According to r²SCAN, LiZnAlF6 [P-31c] has a volume of 10.0 Å³ per atom.

At the r²SCAN level, tetragonal O4 Sn1 Ti1 [I41md, #109] shows a volume of 11.3 Å³ per atom.

Measurements on Ba1 Si1 Zn1 (P63/mmc) find a volume of 26.90 Å³/atom (diffraction). According to r²SCAN, hexagonal Ba1 Si1 Zn1 [P63/mmc, #194] has a volume of 26.9 Å³ per atom.

At the r2SCAN+rVV10 level, orthorhombic Mo1 Ta1 W1 [Fmm2, #42] shows a volume of 16.3 Å³ per atom.